We ran r²SCAN on the (11-23) surface of InMo6S8 [R-3] and found that its γ_surf is 0.51 J m-2.

When BaSe3 [P-421m] is calculated with r²SCAN+rVV10, the mean atomic volume is 28.2 Å³/atom. Experimentally, it has a volume of 28.15 Å³/atom (diffraction).

We ran PBE0 on cubic Mg3HgS4 [P-43m, no. 215] and found that its theoretical band gap is 3.67 eV.

We ran r²SCAN+rVV10 on orthorhombic Pt5ZnAl2 [Cmmm, no. 65] and found that its mean atomic volume is 14.3 Å³/atom.

When triclinic MgSc6S8 [P-1, no. 2] is calculated with r²SCAN, the mean atomic volume is 18.7 Å³/atom.

We ran the study of a molecule's splitting in DFT (r²SCAN, on a path from the gas that only a learned potential relaxed) on orthorhombic V5GeSi2(111) surface [Fmmm, no. 69] (remark: on (111)) and found that its r2SCAN activation energy for H2 dissociation from the gas phase is 0 eV.

When trigonal Sr2Bi2Te5 [P-3m1, no. 164] is calculated with r²SCAN+rVV10, the crystal density is 6.30 g/cm3, the energy above the lowest-energy combination of other phases is 37 meV per atom and the crystal binding energy relative to isolated atoms is 3.39 eV atom⁻¹.

When hexagonal Ti3GeC2 [P6_3/mmc, no. 194] is calculated with r²SCAN, the elongation of the equilibrium crystal habit is 1.34, the flatness of the Wulff construction is 1, the percentage of total facet area from the dominant form in the equilibrium morphology is 43 %, the weighted surface energy of the Wulff shape is 2.29 J m-2, the formation energy of a 5 nm nanoparticle is -0.725 eV atom⁻¹ and the Wadell sphericity of the Wulff polyhedron is 0.93.

When GaSiO3 [C2/c] is calculated with r²SCAN, the crystal density is 4.33 g/cm3 and the crystal binding energy relative to isolated atoms is 5.53 eV atom⁻¹.

We ran r²SCAN+rVV10 on tetragonal MgRuGe [P4/nmm, no. 129] and found that its net spin moment is 0.00 μB/atom.

We ran r²SCAN on tetragonal Ti3Re2Sn [P4/mmm, no. 123] and found that its net spin moment is 0.00 μB/atom.

When triclinic Ca16RuSi7O32(121) surface [P1, no. 1] is calculated with r²SCAN (remark: may be polar), the γ_surf is 1.07 J m-2.

We ran r²SCAN on the (0001) surface of Zr5BSb3 [P63/mcm] and found that its work function φ is 3.25 eV.

When CdSbP [C2] is calculated with r²SCAN+rVV10, the bulk modulus K is 41 GPa.

When monoclinic Ag3AuCd(31-2) surface [Cm, no. 8] is calculated with the study of adsorption in HSE06 (starting from r²SCAN's structures) (remark: on one of two sides that nearly tie), the E_ad of H using HSE06 is 0.11 eV, the E_ad of Cl using HSE06 is -0.69 eV and the HSE06 adsorption energy of H relative to that of Cl is 0.81 eV.

When triclinic Cu2C3Se3(111) surface [P-1, no. 2] is calculated with the study of adsorption in HSE06+D4 (starting from r²SCAN's structures), the H adsorption energy (HSE06+D4) is 0.407 eV.